Compound & Space group & Case & Theory & Result & experiment \\
\hline
L10 FePt & - & (001)-plane biaxial strain: +0.8% & SevenNet-0 (machine-learned potential) & average volume per atom 14.2 Å³ per atom & unstrained FePt (P4/mmm): volume 13.80 Å³/atom (diffraction) \\
CGaMo$_2$ MAX phase & P6$_3$/mmc & - & rVV10 & electronic DOS in a window of about ±0.2 eV centered on the Fermi energy 0.607 states/eV per atom & - \\
MnO & I$\bar{4}$m2 & - & LDA & maximum local spin moment 3.307 Bohr magnetons & MnO (Fm-3m): ordered moment 4.8 μB (for Mn) \\
MnSeTe$_3$Zn$_3$ & Amm2 & under 2 GPa pressure & LDA & maximum local spin moment 4.096 Bohr magnetons & - \\